indium(II) sulfide, I(S) in a sheet, on 1 of 18 sublattice sites / HSE06+D3(BJ) / calculated largest gap near E_F: 2.393 eV / calculated HOMO-LUMO gap: 0.000 eV / net μ_spin per cell: 0.999 μB / largest atomic spin magnetic moment: 0.033 μB
cubic SnAlNb6 (Pm-3, no. 200) / LDA / density of states N(E) averaged over approximately E_F ± 0.4 eV: 1.163 states/eV per atom / highest Gamma-point phonon wavenumber of the calculated cell: 283.6 cm^-1
hexagonal GaInS2 (P6_3mc, no. 186), Ga(In)^{×}, 32-atom supercell at +1.5% equibiaxial strain parallel to (0001), pure elements as reservoirs / PBE+D3(BJ) / E_form: -0.27 eV
rutile-type tungsten(IV) oxide / r²SCAN / a-axis length: 4.979 Å / c-axis length: 2.685 Å
Co4Ti3Al (Im-3m), Ge substituting for Al, 1 in 4 / PET-OMat-S (machine-learned potential) / ΔE_sub: 0.63 eV
rhombohedral SnHgN2 (R3m, no. 160) / MACE-MPA-0 (machine-learned potential) / V/N: 17.0 Å^3/atom
β-mercuric sulfide (F-43m, no. 216), (110) surface plane, 12.5 Å thick film / vdW-DF-cx (remark: doubtful: it includes the strain energy of another functional's geometry) / γ_surf: 0.32 J m-2
cubic ZnNiTa6 (Pm-3, no. 200) / optB88-vdW (remark: doubtful) / density of states N(E) averaged over approximately E_F ± 0.4 eV: 1.060 states/eV per atom
tetragonal hafnium dioxide (P4_2/nmc, no. 137), (100) surface plane, 3.6 Å thick film / optB88-vdW (remark: doubtful: it includes the strain energy of another functional's geometry) / γ_surf: 1.29 J m-2
HfNi5 (F-43m), Pd substituting for Ni (16-fold site), 1 in 20 / GGA-PBEsol / a-axis length: 6.602 Å / average of the 16 shortest interatomic distances from the doping site: 2.787 Å / volume change per atom: 1.054 %
tetragonal LuOBiS2 (P4/nmm, no. 129), two-dimensional structure, layer number N = 1 / PBE+D3(BJ) / electron effective mass m*: 0.14 mₑ
monoclinic Zn3MgO4 (Cm, no. 8), (010) surface plane, 6.6 Å thick film / HSE06@PBE / calculated minimum vertical band gap: 3.484 eV; vs lab value: Mg0.25Zn0.75O (alloy, wurtzite, P63mc): band gap 3.8 eV (film, 300 K, optical absorption)
rhombohedral Mo6SbS8 (R-3, no. 148), Sb(S)^{×} (next to 3 Mo and 1 Sb), 30-atom supercell / GGA-PBE / density of states N(E) averaged over approximately E_F ± 0.4 eV: 0.463 states/eV per atom
tetragonal ZrHfN2 (P4/mmm, no. 123), (110) surface plane, 6.8 Å thick film / GGA-PBE / WF: 2.30 eV
tetragonal dititanium carbide (I4_1/amd, no. 141), P(C), on 1 of 8 sublattice sites / GGA-PBE / density of states N(E) averaged over approximately E_F ± 0.4 eV: 0.601 states/eV per atom
Sb4S3Se3 (Pmc21), sheet, 1 layer / MACE-MPA-0+D3(BJ) (machine-learned potential) / cleavage energy: 0.59 J m-2